Simulation summary

| Crystal | Space group | Method | Remark | Result | measured |
|---|---|---|---|---|---|
| rhombohedral CdIrF₆ | R3̄ | r²SCAN | - | site-resolved magnetic moment (Ir) 0.52 μ_B; site-resolved magnetic moment (F) 0.04 μ_B | - |
| orthorhombic Pr₃BiO₇ | Cmcm | HSE06 | 4f levels left out | computed E_g (direct) 2.85 eV; computed E_g (with SOC) 2.62 eV; computed SOC-corrected minimum direct gap 2.85 eV | - |
| SrCa2Zn2Si2 | R-3m | r2SCAN+rVV10 | - | zinc electric field gradient (EFG) asymmetry parameter 0.00; Zn NQCC (absolute value) 28.1 MHz; highest zero-field quadrupole resonance frequency of the Zn nuclei 8.43 MHz; V_zz(Si) 0.24 ×10²¹ V/m²; silicon electric field gradient (EFG) asymmetry parameter 0.00 | - |
| monoclinic La₄SnPSe₂ | P2/m | r2SCAN+rVV10 | - | computed E_g (with SOC) 0.00 eV | - |
| monoclinic Ag₅Sc₂F₁₂ | C2/m | r²SCAN | elastically unstable | C44 -10.5 GPa; C55 8.5 GPa; C66 6.5 GPa; C15 2.5 GPa; C25 6.9 GPa; C35 5.6 GPa | - |
| hexagonal Ca₃Au₂In₃ | P6̄2m | r²SCAN | - | bandwidth of hyperbolic dispersion 0.00 eV; mean ε2 over 800–2500 nm (interband only, no Drude term) 38 | - |
| YCoH4 | Cmcm | r²SCAN | - | Co–H nearest-neighbor distance 1.63 Å; Y–H nearest-neighbor distance 2.26 Å | - |
| Fe4RhPt | F-43m | r²SCAN | - | D(E_F) with spin-orbit interaction 0.44 per eV per atom; cohesive energy with SOC 4.89 eV atom⁻¹ | - |
| Suzuki-type Li6MgBr8 | Fm-3m | r²SCAN | - | n(Br 4p) per atom summed over filled states 5.7; normalized first moment of the occupied Br 4p projected density of states about the VBM -1.29 eV | - |
| rhombohedral RhCu₆ | R3̄m | r²SCAN | - | Rh 4d partial density of states at the Fermi level per eV per Rh atom 0.69; Cu 3d partial density of states at the Fermi level per eV per Cu atom 0.10 | - |
| orthorhombic SrPd₅Sn₂ | Immm | r²SCAN | - | average Sr Bader charge 1.42 e; average Pd Bader charge -0.48 e; average Sn Bader charge 0.50 e | - |
| tetragonal Sr₂MgAg₃As₄ | P4̄m2 | r²SCAN | - | Re ε_r at 633 nm wavelength 9.9; imaginary part of the dielectric constant at a wavelength of 633 nm 5.3 | - |
| Sr2Pt4GaSb3 | P-4m2 | r²SCAN | - | Ga NQCC (absolute value) 14.4 MHz; highest zero-field quadrupole resonance frequency of the Ga nuclei 7.20 MHz | - |
| CaAg2Ga3 | C2/m | r²SCAN | - | volume 19 A^3/atom | - |
| Na2SrMnV2O8 | P21/c | r2SCAN+U | - | saturation magnetization 0.32 T | - |
| chromatite (calcium chromate) | - | r²SCAN | - | B_0 80 GPa | bulk modulus = 103.7 GPa (powder, energy-dispersive X-ray diffraction in a diamond anvil cell) |
| K₂Co(SeO₄)₂·6H₂O Tutton's salt | - | r2SCAN+U shifted to the HSE06 gap | - | direct absorption onset at α = 1 μm⁻¹ 6.10 eV; computed absorption onset relative to the band gap 1.44 eV; direct absorption onset at α = 10 μm⁻¹ 6.94 eV; optical absorption coefficient for vertical transitions at a wavelength of 589 nm 0.00 per μm; ideal solar cell efficiency for a 0.5 μm thick absorber with direct absorption only 0.0 % | - |
| orthorhombic Pd₅In₂Al | Pbam | r²SCAN | - | Al NQCC (absolute value) 7.27 MHz; highest zero-field quadrupole resonance frequency of the Al nuclei 2.13 MHz | - |
| triclinic AgNb₂F₁₂ | P1̄ | r2SCAN+rVV10 | - | site-resolved magnetic moment (Ag) 0.62 μ_B | - |
| orthorhombic LaYPtZn | Amm2 | r²SCAN | - | reflectance trough wavelength 500 nm; reflectivity at the bottom of the spectral dip 39 % | - |
| Sc2Rh4ZnIn | P4/mmm | r²SCAN | - | average QTAIM atomic volume of Sc 9.6 Å³; average QTAIM atomic volume of Rh 19.4 Å³; average QTAIM atomic volume of Zn 12.4 Å³; average QTAIM atomic volume of In 15.6 Å³ | - |
| tetragonal YAu₄Zn₂ | I4/mmm | r²SCAN | - | V_zz(Y) 1.11 ×10²¹ V/m²; yttrium electric field gradient (EFG) asymmetry parameter 0.00 | - |
| C11H16ClN3O6S2 | P-1 | r2SCAN+rVV10 | - | V_zz(Cl) 35.9 ×10²¹ V/m²; chlorine electric field gradient (EFG) asymmetry parameter 0.13; Cl NQCC (absolute value) 70.9 MHz; highest zero-field quadrupole resonance frequency of the Cl nuclei 35.6 MHz | - |
| hexagonal Y₃Mg₃IrCuAu | P6̄ | r²SCAN | - | n(Y 4d) per atom summed over filled states 2.3; barycentre of the filled part of the Y 4d band referenced to the Fermi energy -2.10 eV; n(Ir 5d) per atom summed over filled states 8.3; barycentre of the filled part of the Ir 5d band referenced to the Fermi energy -2.58 eV; n(Cu 3d) per atom summed over filled states 9.8; barycentre of the filled part of the Cu 3d band referenced to the Fermi energy -3.21 eV | - |